* Mg₄RhCu (P4/mmm): HSE06 hybrid DFT calculated electronic band gap 0.00 eV
* GaAl2BN4 (I-4): SOGGA volume per atom 9.3 Å3/atom
* Ca₂LaTaO₆ (R3̄): HSE06 hybrid DFT (remark: without LO-TO splitting) top zone-centre optical mode 775 cm^-1
* ZrGeO4 (Cmmm), -0.8% biaxial strain in the (010) plane: DFT-LDA strain energy per atom 3.104 meV/atom, average in-plane normal stress (+ tensile, − compressive) -5.788 GPa
* Ga2AlN2P (Imm2), +2.4% biaxial strain in the (001) plane, other dimensions held: DFT-LDA (remark: doubtful: the gap is so narrow that the bands may be crossed or inverted) calculated electronic band gap 0.09 eV
* CaCd₇O₈ (P3m1): SevenNet-l3i5 (machine-learned potential) arithmetic mean of the Voigt and Reuss shear moduli 19.28 GPa, aggregate Young's modulus Y (VRH) 54.14 GPa, single-crystal elastic constant C11 127.5 GPa, single-crystal elastic constant C12 88.15 GPa, single-crystal elastic constant C13 80.03 GPa, single-crystal elastic constant C33 103.4 GPa
* AlIn₃S₂Se₄ (P1): r2SCAN meta-GGA harmonic mean of the directional hole effective masses 0.699 m0, max. Γ phonon freq. (computed cell) 478.7 cm^-1, energy relative to the composition-weighted average of Al₂SSe₂ and In₂SSe₂ in their Cc forms 2.243 meV/atom
* K₂CaPbO₄ (P2/m): EV93 harmonic mean of the directional hole effective masses 1.790 m0
* CuAl2-type Ta₂Ni, +1% biaxial strain in the (100) plane: r2SCAN+SOC volume per atom 15.6 Å3/atom; vs experiment: unstrained Ta2Ni (I4/mcm): volume = 15.55 Å³/atom (diffraction)
* CaZrN₂ (R3̄m), +0.5% biaxial strain in the (0001) plane: PBEsol on HSE06 bands+SOC directionally averaged electron mobility at 300 K 294.5 cm²/(V s), mean μe in the strained plane at 300 K 300.8 cm²/(V s), μe at 300 K (⊥ strained plane) 281.9 cm²/(V s), p-type carrier mobility at 300 K (orientational average) 151.7 cm²/(V s), average hole mobility in the strained plane at 300 K 181.7 cm²/(V s), p-type carrier mobility at 300 K, perpendicular to the plane of applied strain 91.71 cm²/(V s)
* BaAgSn (P6̄m2): SevenNet-0 (machine-learned potential) (remark: doubtful: it relaxed to a cell whose proportions differ from the given one's by over 8%) arithmetic mean of the Voigt and Reuss shear moduli 14.20 GPa, aggregate Young's modulus Y (VRH) 37.31 GPa, single-crystal elastic constant C11 66.39 GPa, single-crystal elastic constant C12 34.94 GPa, single-crystal elastic constant C13 21.29 GPa, single-crystal elastic constant C33 35.53 GPa
* K₃Na₆As₂P (Immm): HSE03 frequency of the lowest Γ-point optical mode (negative values denote imaginary frequencies) 50.69 cm^-1